Computed values

Er2Fe15Co2 (R-3m); r2SCAN; volume: 13.5 Å³/atom
LaNiSi (P-6m2); r2SCAN; volume: 20.6 Å³/atom
BaGeO2 (P-1); r2SCAN; volume: 18.4 Å³/atom
scandium oxybromide (ScOBr) (P213); r2SCAN+D4; volume: 16.3 Å³/atom; vs experiment: ScOBr (Pmmn): volume = 20.36 Å³/atom (293 K, diffraction)
AgZnAlO3 (Cm); r2SCAN; volume: 11.4 Å³/atom
Hf2NbFe (P-3m1); r2SCAN; volume: 18.2 Å³/atom
ZnNiO2 (R-3m); r2SCAN+U; volume: 9.4 Å³/atom
Ni2ZrCN4 (Pmm2); r2SCAN+rVV10; volume: 15.3 Å³/atom
CaAg2HfO4 (P42/nnm); r2SCAN; volume: 20.1 Å³/atom
Cu2S (P6122), no spin; r2SCAN+rVV10; volume: 15.8 Å³/atom; vs experiment: Cu2S (P43212): volume = 15.02 Å³/atom (diffraction)
Sr4ZnN3 (C2/m), without spin polarization; r2SCAN; volume: 22.8 Å³/atom
AlSnN (P3m1); r2SCAN+rVV10; volume: 15.8 Å³/atom
NbNi3P3 (P21/m); r2SCAN+rVV10; volume: 13.0 Å³/atom
Ba3MgO4 (P-6m2); r2SCAN; volume: 19.2 Å³/atom
NaMoRe2O6 (P-1); r2SCAN; volume: 12.7 Å³/atom
La3AcAl4O12 (R-3c); HSE06; volume: 11.0 Å³/atom